When GeSn2 (P3m1) (uniaxial strain ∥ [0001]: +3%) is calculated with SevenNet-0 (machine-learned potential) (remark: without LO-TO splitting), the highest phonon wavenumber at q = 0 (without LO–TO splitting) is 202 cm^-1. When Rb2CdF4 (I4/mmm) is calculated with HSE, the volume is 19.8 A^3/atom. When Hf2ZrC (C2/m) is calculated with optB88-vdW (remark: doubtful: it includes the strain energy of another functional's geometry), the mixing enthalpy with respect to Immm Zr3C and Immm Hf3C is 6.951 meV per atom. We ran GGA-PBEsol on W4Pt (R-3m) and found that its formation energy per atom is 0.15 eV/atom. When K2BeGeCl6 (R3) is calculated with GGA-PBEsol, the direction-averaged hole mass mh (harmonic mean) is 5.089 mₑ, the G_VRH is 3.09 GPa, the aggregate Young's modulus Y (VRH) is 8.15 GPa, the elastic tensor component C11 is 15.69 GPa and the elastic tensor component C12 is 7.85 GPa. When Y2Al2Se (R-3m) is calculated with TM, the average DOS within approximately ±0.2 eV of the Fermi level is 0.331 states/eV per atom. When Pt3Si (Pm-3m) is calculated with r²SCAN, the calculated density is 17.44 g/cm3, the average nearest-neighbor distance is 2.744 angstrom, the a is 3.880 angstrom and the Pt-site bond length averaged over the 12 nearest neighbours is 2.744 angstrom. As measured, Pt3Si (α, low-temperature, GePt3 type, C2/m) has a density of 17.56 g/cm³. As measured, Pt3Si (Pm-3m) has a = 3.88 Å (nanostructure, electron diffraction and microdiffraction). When Cs2AuI (Fm-3m) is calculated with HSE, the formation energy per atom is -0.99 eV/atom. When Mn3Ga (Fm-3m) is calculated with GGA-PBEsol, the volume is 11.6 A^3/atom. We ran r2SCANh on NdHI2 (P6_3/mmc) and found that its magnetic moment per atom is 0.75 Bohr magnetons per atom. We ran TASK on LiGaSSe (Cm) and found that its calculated band gap is 1.59 eV. When LiCuIn2Te4 (I-42m) is calculated with PET-OMat-S (machine-learned potential), the G_VRH is 14.88 GPa, the aggregate Young's modulus Y (VRH) is 38.69 GPa, the elastic tensor component C11 is 45.66 GPa, the elastic tensor component C12 is 26.78 GPa, the elastic tensor component C13 is 25.67 GPa and the elastic tensor component C33 is 43.28 GPa. When ordered Rb0.5K0.5CdAs (P4mm) is calculated with mTASK (remark: doubtful), the direction-averaged hole mass mh (harmonic mean) is 0.568 mₑ. We ran r2SCAN+SOC on AgSn2 (I4/mcm) and found that its formation energy per atom is 0.15 eV/atom. When NbLiCu4 (F-43m) is calculated with HSE, the average DOS within approximately ±0.2 eV of the Fermi level is 0.529 states/eV per atom. We ran HSE on Pd2InF8 (C2/m) (+1% strain along [010], no Poisson relaxation) and found that its average DOS within approximately ±0.4 eV of the Fermi level is 0.109 states/eV per atom, its E_strained − E_unstrained is 0.660 meV per atom and its stress along the uniaxial loading direction (positive for tension) is 1.488 GPa. When BaGaGe (P-6m2) (in the BaAuGe lattice) is calculated with HSE, the average DOS within approximately ±0.2 eV of the Fermi level is 0.405 states/eV per atom and the mean Fermi velocity ⟨vF⟩ is 6.858 10⁵ m/s. We ran GGA-PBEsol on BaLaCuS2Se (Cmcm) and found that its direction-averaged hole mass mh (harmonic mean) is 0.646 mₑ. We ran PET-OMAD-S (machine-learned potential) on RbLiZnO2 (P3m1) (remark: without LO-TO splitting) and found that its highest phonon wavenumber at q = 0 (without LO–TO splitting) is 546 cm^-1. When InY2Ag (P4/mmm) is calculated with r2SCAN+SOC, the average DOS within approximately ±0.2 eV of the Fermi level is 0.669 states/eV per atom and the mean Fermi velocity ⟨vF⟩ is 3.897 10⁵ m/s. We ran DFT-LDA on NaCu2PSe2S2 (Fmm2) and found that its electron effective mass m* is 0.19 mₑ. When LaPdIn3 (I4mm) is calculated with GGA-PBEsol, the room-temperature resistivity is 31.1 μΩ-cm. When Cd2SnPbPSb3 (P1) is calculated with DFT-LDA, the average DOS within approximately ±0.2 eV of the Fermi level is 0.046 states/eV per atom. We ran r²SCAN on dihafnium sulfide (P-3m1) and found that its K0 is 142 GPa. When Ru3As2P10 (P1) is calculated with r²SCAN, the formation energy per atom is -0.47 eV/atom. When Ba2TiTaO6 (Fm-3m) is calculated with GGA-PBEsol, the average DOS within approximately ±0.2 eV of the Fermi level is 0.215 states/eV per atom, the G_VRH is 106.8 GPa, the aggregate Young's modulus Y (VRH) is 267.8 GPa, the elastic tensor component C11 is 333.2 GPa, the elastic tensor component C12 is 105.3 GPa and the elastic tensor component C44 is 102.3 GPa. We ran GGA-PBEsol on CaPbMo2O8 (I-4) and found that its relative permittivity εr (electronic contribution, averaged over directions) is 4.806, its average lattice thermal conductivity at 300 K is 1.488 W/(m K), its lattice contribution to the thermal conductivity normal to the c axis at 300 K is 1.533 W/(m K), its c-axis κ_lat at 300 K is 1.400 W/(m K), its average κL at 300 K (isotopically pure) is 1.492 W/(m K) and its direction-averaged n(0) is 2.192. We ran GGA-PBEsol on BaCaCu (I4mm) and found that its formation energy per atom is 0.04 eV/atom. We ran MS-B86bl on Sr2PdZnN (P4/mmm) and found that its formation energy per atom is -0.29 eV/atom. When NiPtAg2O4 (P2/m) (uniaxial strain ∥ [010]: +3%) is calculated with rSCAN, the calculated band gap is 0.45 eV. We ran EAM (force field) on palladium and found that its volume is 14.7 A^3/atom. When Pd (Fm-3m) is measured, the volume is 14.71 Å³/atom (diffraction). When Ti3S2Se4 (P-3m1) (in the Ge3S2Se4 lattice) is calculated with HSE, the calculated band gap is 0.00 eV.